First-principles data

Within r2SCAN+SOC, Y$_{3}$ScAu$_{4}$ (P4/mmm) is found to have a DOS within ~0.2 eV of E$_{F}$ of 0.533 states/eV per atom.
Ni$_{2}$Au (I4/mmm) was studied in HSE12 (remark: doubtful: it relaxed to a cell whose proportions differ from the given one's by over 8%), where its calculated band-gap energy equals 0.00 eV.
Within DFT-HSE06, In$_{4}$S$_{4}$TeSe (Imm2) (remark: doubtful) is found to have a hole eff. mass (directional harmonic avg.) of 3.075 m_0.
CaMgZnAl (F$\bar{4}$3m) (at p = 1.5 GPa) was studied in DFT-r2SCAN, where its unit cell dimension a equals 6.890 Å, its density equals 3.183 g/cm3 and its average distance from each atom to its closest neighbor equals 2.984 Å.
Within PET-OMat-S (machine-learned potential), chalcopyrite CdSnAs$_{2}$ ((100) plane strained biaxially by -1.5%) is found to have a lowest q = 0 optical phonon frequency ν$_{opt}$ (minus sign if imaginary) of 35.82 1/cm.
Within DFT-PBEsol, HgZn$_{3}$Te$_{4}$ (Pmm2) is found to have a hole eff. mass (directional harmonic avg.) of 0.128 m_0, a Hill-averaged shear modulus G$_{H}$ of 21.05 GPa, a Young's modulus E in the Hill approximation of 55.09 GPa, a Poisson's ratio (Hill) of 0.309, a speed of sound (longitudinal, polycrystalline) of 3.446 km s⁻¹ and a speed of sound (shear waves, polycrystal) of 1.813 km s⁻¹.
CsNbTeO$_{6}$ (P312) was studied in DFT-PBEsol (remark: without LO-TO splitting), where its top zone-centre optical mode equals 701 1/cm.
Within DFT-PBEsol, Pd3Ga2B (Pmm2) is found to have a formation enthalpy of -0.35 eV per atom.
Ti$_{2}$ZnPb (P4/mmm) was studied in DFT-HSE06, where its V/N equals 17.7 Å3/atom.
YMoGa (P4/nmm) was studied in DFT-r2SCAN, where its lowest q = 0 optical phonon frequency ν$_{opt}$ (minus sign if imaginary) equals 104.2 1/cm.
Within PET-MAD-S 1.6 (machine-learned potential), LaScGa2 (P4/mmm) (-0.5% uniaxial strain along [001]) (remark: without LO-TO splitting) is found to have a top zone-centre optical mode of 188 1/cm.
As measured, Na2S (Fm-3m) has a volume of 23.39 Å³/atom (diffraction). antifluorite Na2S (Fm-3m) was studied in AM05, where its V/N equals 23.7 Å3/atom.
Within revPBE0, LaAuO$_{2}$ (R$\bar{3}$m) is found to have a V/N of 19.6 Å3/atom.
Sc$_{8}$Zr$_{2}$LiZn (I4/mmm) was studied in DFT-PBEsol, where its C$_{33}$ equals 90.81 GPa, its C$_{44}$ equals 49.65 GPa, its Poisson's ratio (Hill) equals 0.260, its speed of sound (longitudinal, polycrystalline) equals 5.312 km s⁻¹, its speed of sound (shear waves, polycrystal) equals 3.024 km s⁻¹ and its θ$_{D}$^el equals 358.6 K.
Gd$_{3}$ScC (Pm$\bar{3}$m) was studied in DFT-r2SCAN, where its net spin moment equals 4.81 μB per atom.
RbHg$_{2}$InSe$_{4}$ (I222) was studied in PET-MAD-S 1.6+D3(BJ) (machine-learned potential), where its formation enthalpy equals -0.69 eV per atom.